Task: estimate the r2SCAN meta-GGA result for the (100) surface of Ca2MgRh2 (space group P4/mbm) (13.9 Å film).
Answer: calculated E<sub>gap</sub> 0.00 eV

Q: What does DFT (PBEsol) give for the (11-20) surface of ScAuIn (space group P-6m2) (4.7 Å film)?
A: The electron work function is 4.16 eV.

Task: estimate the r2SCAN+D4 result for ordered InP<sub>0.6</sub>As<sub>0.4</sub> (space group R-3m, No. 166) (remark: doubtful: it includes the strain energy of another functional's geometry).
Answer: heat of formation -0.13 eV/atom

Task: estimate the r2SCAN meta-GGA result for V<sub>Pd</sub><sup>0</sup> (site 2 of 2) in intermetallic ZrPd<sub>3</sub> (space group I4/mmm, No. 139) (32 atoms per supercell).
Answer: DOS near E<sub>F</sub> (about ±0.4 eV) 0.436 states/eV per atom

Task: estimate the HSEsol result for N<sub>O</sub> in Zr<sub>3</sub>C<sub>2</sub>O (space group C2/m, No. 12) (1 out of 6).
Answer: DOS near E<sub>F</sub> (about ±0.4 eV) 0.203 states/eV per atom

Task: estimate the DFT (PBEsol) result for Pd<sub>Co</sub> (next to 6 Co, 1 Ga and 6 Ge) in cobalt gallium germanide (Co<sub>4</sub>GaGe<sub>3</sub>) (space group R3, No. 146) (1 out of 16).
Answer: lattice constant a 6.462 angstrom, unit-cell edge length c 8.042 angstrom, average of the 13 shortest interatomic distances from the doping site 2.678 angstrom and atomic volume change ΔΩ/Ω<sub>0</sub> 1.613 %

Q: What does N12 give for Pd<sub>Ge</sub><sup>0</sup> (4-fold site) in barium palladium gold germanide (Ba<sub>2</sub>Pd<sub>4</sub>AuGe<sub>3</sub>) (space group P-4m2, No. 115) (30 atoms per supercell)?
A: The DOS near E<sub>F</sub> (about ±0.4 eV) is 0.504 states/eV per atom.

Q: What does DFT (PBEsol) give for BiSb<sub>3</sub>S<sub>6</sub> (space group P2<sub>1</sub>/m, No. 11)?
A: The heat of formation is -0.31 eV/atom.

Q: What does DFT (PBEsol) give for a (010) slab of intermetallic CoCu<sub>7</sub> (space group P2<sub>1</sub>/m, No. 11) (film thickness 6.2 Å)?
A: The surface formation energy is 2.03 J m⁻².

Q: What does BEEF-vdW give for a (001) slab of intermetallic Fe<sub>4</sub>Co (space group Fmmm, No. 69) (film thickness 9.9 Å) (remark: doubtful: it includes the strain energy of another functional's geometry)?
A: The surface formation energy is 2.42 J m⁻².

Q: What does optPBE-vdW give for Mn substituting for Fe in H2FePO5 (space group C2/c) (1 in 4) (remark: not the ground state)?
A: The total magnetization of the cell is 19 Bohr magnetons and the largest local magnetic moment (spin contribution) is 4.047 Bohr magnetons.

Task: estimate the r2SCAN meta-GGA result for N<sub>O</sub> (next to 2 Al and 1 Ti) in TiAl<sub>4</sub>GeO<sub>10</sub> (space group Amm2, No. 38) (1 out of 30).
Answer: calculated E<sub>LUMO</sub> − E<sub>HOMO</sub> 1.359 eV

Task: estimate the DFT (PBEsol) result for barium strontium aluminum oxide (BaSrAl<sub>4</sub>O<sub>8</sub>) (space group Imm2, No. 44).
Answer: calculated width of the largest electronic gap close to E<sub>F</sub> 4.369 eV and calculated E<sub>LUMO</sub> − E<sub>HOMO</sub> 4.369 eV

Q: What does r2SCAN meta-GGA give for Ta<sub>Zr</sub> in Ruddlesden-Popper ZrBa<sub>2</sub>O<sub>4</sub> (1 out of 5) (remark: doubtful)?
A: The total magnetization of the cell is 0.111 Bohr magnetons and the largest local magnetic moment (spin contribution) is 0.025 Bohr magnetons.

Q: What does HSE06 hybrid DFT give for a (001) slab of intermetallic OsAl<sub>2</sub> (space group I4/mmm, No. 139) (film thickness 4.1 Å)?
A: The calculated E<sub>gap</sub> is 0.00 eV.

Task: estimate the GW (G₀W₀@r2SCAN) result for rhombohedral RbLaS2 (space group R-3m).
Answer: calculated width of the largest electronic gap close to E<sub>F</sub> 4.471 eV and calculated E<sub>LUMO</sub> − E<sub>HOMO</sub> 4.471 eV
Experimentally, RbLaS2 (R-3m) has a band gap of 3.84 eV (doped, band edge in photoluminescence excitation).

Q: What does HSE06+D3 give for GeSbSe (space group C2/m, No. 12)?
A: The calculated E<sub>gap</sub> is 0.64 eV.

Task: estimate the MS-B86bl result for the (11-20) surface of NbW4Mo (space group P3m1) (4.5 Å film).
Answer: electron work function 4.42 eV

Task: estimate the MACE-MPA-0 (machine-learned potential) result for Pd<sub>Bi</sub><sup>0</sup> in palladium bismuth selenide (Pd<sub>5</sub>BiSe) (space group P4/mmm, No. 123) (28-atom supercell, elemental reference states).
Answer: defect formation enthalpy ΔH<sub>f</sub> 0.98 eV

Task: estimate the DFT (PBEsol) result for a (010) slab of Pt<sub>3</sub>SSe<sub>3</sub>Te<sub>2</sub> (space group Cm, No. 8) (film thickness 7.8 Å).
Answer: average distance from each atom to its closest neighbor 2.430 angstrom, extent of the slab's atomic coordinates along the surface normal 6.439 angstrom and shortest interatomic distance d<sub>min</sub> 2.253 angstrom

Q: What does PET-OMat-S+D3(BJ) (machine-learned potential) give for Pt<sub>3</sub>SeS<sub>5</sub> (space group Cm, No. 8) (remark: doubtful: it relaxed to a cell whose proportions differ from the given one's by over 8%)?
A: The shear modulus (VRH average) is 47.64 GPa, the Hill-averaged Young's modulus is 114.5 GPa and the Poisson's ratio from the Hill-averaged bulk and shear moduli is 0.202.

Task: estimate the r2SCAN+SOC result for a (100) slab of intermetallic SrMgTiPt<sub>2</sub> (space group I-4m2, No. 119) (film thickness 8.5 Å) (remark: doubtful: it includes the strain energy of another functional's geometry).
Answer: surface formation energy 1.24 J m⁻²

Task: estimate the DFT (PBEsol) result for a neutral vanadium-on-chromium antisite defect (site 3 of 3) in intermetallic V<sub>3</sub>Cr<sub>5</sub> (space group Cmmm, No. 65) (32 atoms per supercell).
Answer: DOS near E<sub>F</sub> (about ±0.4 eV) 0.794 states/eV per atom

Task: estimate the DFT-LDA result for cesium rubidium palladium hydride (CsRb<sub>3</sub>Pd<sub>2</sub>H<sub>4</sub>) (space group Amm2, No. 38).
Answer: heat of formation -0.30 eV/atom

Task: estimate the DFT-LDA result for tantalum iron phosphide (Ta<sub>4</sub>FeP) (space group P4/mcc, No. 124).
Answer: DOS near E<sub>F</sub> (about ±0.4 eV) 0.856 states/eV per atom

Q: What does DFT-LDA give for Sb<sub>Se</sub> in Cu<sub>3</sub>AsSe<sub>4</sub> (space group P-43m, No. 215) (1 out of 16) (remark: doubtful: it includes the strain energy of another functional's geometry)?
A: The ΔE<sub>sub</sub> is 0.89 eV.

Task: estimate the DFT (PBEsol) result for CrNi7 (space group Fm-3m).
Answer: DOS near E<sub>F</sub> (about ±0.4 eV) 1.562 states/eV per atom, degree of spin polarisation around E<sub>F</sub> -7.23 % and largest local magnetic moment (spin contribution) 1.885 Bohr magnetons

Task: estimate the r2SCAN meta-GGA result for V<sub>Au</sub><sup>0</sup> (site 3 of 3) in intermetallic NiAu<sub>5</sub>Cu<sub>6</sub> (space group Cmmm, No. 65) (36-atom supercell, elemental reference states).
Answer: defect formation enthalpy ΔH<sub>f</sub> 0.97 eV

Task: estimate the r2SCAN+D3(BJ) result for substitutional arsenic on the selenium site (As_Se) (next to 3 Ta) in HfTaS2Se2 (space group Cm) (1 in 12).
Answer: ΔE<sub>sub</sub> 1.15 eV

Q: What does DFT (PBEsol) give for a (010) slab of strontium copper indium selenide (SrCuInSe<sub>3</sub>) (space group P2<sub>1</sub>/m, No. 11) (film thickness 4.0 Å)?
A: The CBM depth below vacuum is 3.65 eV.

Task: estimate the HISS result for a (110) slab of iron cobalt platinum boride (Fe<sub>2</sub>CoPtB<sub>2</sub>) (space group Fmm2, No. 42) (film thickness 7.4 Å) (remark: doubtful: the run may have ended in a false, metastable or unconverged electronic or spin state).
Answer: net magnetization 1.22 Bohr magnetons per atom

Task: estimate the HISS result for LiLuSeS (space group P1).
Answer: calculated E<sub>gap</sub> 3.04 eV